Simulation summary

La2Ni5C3 [P4/mbm]
functional: r2SCAN+rVV10
volume: 13.6 Å³/atom
expt.: volume 13.98 Å³/atom (diffraction)

LaRhPH [I41md]
functional: DFT-r2SCAN
volume: 15.8 Å³/atom

GaHfS3 [P-3m1]
functional: r2SCAN+rVV10
volume: 22.1 Å³/atom

Zr6PtCd [Pm-3]
functional: DFT-r2SCAN
volume: 21.1 Å³/atom

Li2AuP [C2/c]
functional: HSEsol
volume: 17.6 Å³/atom

Rb3Mn2Pd2F12 [Cmmm]
functional: r2SCAN+U
volume: 15.6 Å³/atom

NiP3 (nickel triphosphide) [Im-3]
functional: DFT-PBE
volume: 15.0 Å³/atom
expt.: volume 14.92 Å³/atom (diffraction)

GdRhWO6 [P-31c]
functional: r2SCAN+U
volume: 12.8 Å³/atom

FeSb [P63/mmc]
functional: DFT-PBEsol
volume: 16.8 Å³/atom

BaPdSn2Sb [I4mm]
functional: DFT-r2SCAN
volume: 27.6 Å³/atom

RbAlMo2O8 (rubidium aluminium molybdate) [P-3]
functional: DFT-r2SCAN
volume: 16.6 Å³/atom

chalcopyrite lithium indium ditelluride
functional: DFT-r2SCAN
volume: 33.4 Å³/atom